We ran DFT-PBEsol on beta-beryllium oxide and found that its elastic stiffness coefficient c33 is 459.1 GPa, its elastic stiffness coefficient c44 is 128.7 GPa, its Poisson's ratio (Voigt–Reuss–Hill average) is 0.240, its polycrystalline longitudinal sound velocity is 11.38 km/s, its shear sound speed (polycrystalline) is 6.653 km/s and its elastic Debye temperature θ_D is 1140 K. Experimentally, BeO (P63mc) has a Poisson's ratio of 0.26 (ceramic), a longitudinal speed of sound of 12.15 km/s (298 K), a transverse speed of sound of 7059 m/s, or 7.059 km/s (ceramic, 99.5% pure, density 2.86 g/cm3, goniometric acoustic velocity) and a Debye temperature of 1173 K. When CuLuSi (space group P6₃mc) ((0001) plane strained biaxially by +3%) is calculated with PET-OMat-S (machine-learned potential), the cell volume per atom is 17.7 Å³ per atom. In experiments on unstrained CuLuSi (P63/mmc), the volume is 17.33 Å³/atom (diffraction). We ran r2SCAN+D3(BJ) on C₅P₄ (space group R3c) (under 1.5 GPa pressure) and found that its unit-cell parameter a is 9.439 angstrom, its cell length c is 13.03 angstrom, its density is 1.823 g/cm³, its mean distance to the closest neighbouring atom is 1.507 angstrom, its shortest P nearest-neighbour distance is 1.544 angstrom and its maximum first-shell P–neighbour separation r_max is 1.546 angstrom. We ran DFT-HSE06 on CuCdPt₂ (space group P4/mmm) and found that its calculated band gap is 0.00 eV. We ran DFT-HSE06 on CdAg₂GeSe₂Te₂ (space group C2) and found that its calculated direct gap E_g,dir is 0.733 eV. When KNbF6 (space group Fm-3m) is calculated with DFT-r2SCAN, the enthalpy of formation is -3.40 eV/atom. We ran v2-sregTM on Mg₃BeTe₂S₂ (space group Cm) and found that its effective mass of electrons is 0.52 m₀. When Zn₈SO₇ (space group P3m1) is calculated with DFT-r2SCAN, the maximum zone-centre vibrational frequency of the computational cell is 537.6 cm^-1 and the ΔE_mix vs. P63mc ZnO and P63mc ZnS is 47.75 meV per atom. When Zn₃MgSe₄ (space group P4̄3m) is calculated with DFT-r2SCAN, the enthalpy of formation is -0.99 eV/atom. When Pt₂Tl₄S₂TeSe (space group Cm) is calculated with DFT-r2SCAN, the cell volume per atom is 26.9 Å³ per atom. We ran DFT (LDA) on Sr2NiCu (space group R3m) (on the lattice of Sr2AuCu) and found that its electronic density of states near the Fermi level (within about 0.2 eV) is 0.751 states/eV per atom. When anti-CdCl2-type diyttrium carbide is calculated with DFT-PBEsol, the electronic density of states near the Fermi level (within about 0.2 eV) is 0.931 states/eV per atom, the avg. Fermi velocity v_F is 2.296 10⁵ m/s, the polycrystalline shear modulus in the Voigt-Reuss-Hill approximation is 27.35 GPa, the modulus of elasticity (Hill average) is 71.60 GPa, the elastic stiffness coefficient c11 is 143.3 GPa and the elastic stiffness coefficient c12 is 51.09 GPa. We ran WC on Zr₂Se (space group P4/nmm) and found that its calculated band gap is 0.00 eV. When MoTaSi (space group Cmcm) is calculated with AM05, the electronic density of states near the Fermi level (within about 0.2 eV) is 0.503 states/eV per atom. We ran rev-vdW-DF2 on InAl4N5 (space group Imm2) (remark: doubtful: it includes the strain energy of another functional's geometry) and found that its enthalpy of formation is -1.23 eV/atom. We ran HLE16 on PtPdRb₄Se₄ (space group C2/m) and found that its average electronic part of the relative permittivity is 5.154 and its directionally averaged long-wavelength refractive index is 2.270. When Cd₅ZnNi₄Pd₂ (space group I4/mmm) is calculated with r2SCAN+rVV10, the calculated band gap is 0.00 eV. We ran DFT-PBEsol on NiZnP (space group F4̄3m) and found that its elastic Debye temperature θ_D is 349.3 K. We ran DFT-PBEsol on SrMg2Bi2 (space group I4/mmm) (+2% biaxial strain in the (001) plane, other dimensions held) and found that its lowest optical-branch frequency at the BZ center (negative for an imaginary mode) is 45.80 cm^-1. We ran DFT-PBEsol on NbCoCu4 (space group F-43m) and found that its cell volume per atom is 12.1 Å³ per atom. When PbMgCs₂Te₄ (space group I4̄2m) is calculated with GW (G0W0 from HSE06), the calculated band gap is 1.53 eV. When half-Heusler RhHfSb is calculated with DFT-PBEsol, the enthalpy of formation is -0.95 eV/atom. When AlGa₄P₄As (space group I4̄m2) is calculated with SCAN+rVV10, the cell volume per atom is 20.6 Å³ per atom. We ran DFT-PBEsol on tungsten dioxide (space group Fm3̄m) and found that its electronic density of states near the Fermi level (within about 0.2 eV) is 1.419 states/eV per atom, its avg. Fermi velocity v_F is 2.094 10⁵ m/s, its polycrystalline shear modulus in the Voigt-Reuss-Hill approximation is 45.57 GPa, its modulus of elasticity (Hill average) is 130.7 GPa, its elastic stiffness coefficient c11 is 351.4 GPa and its elastic stiffness coefficient c12 is 316.1 GPa.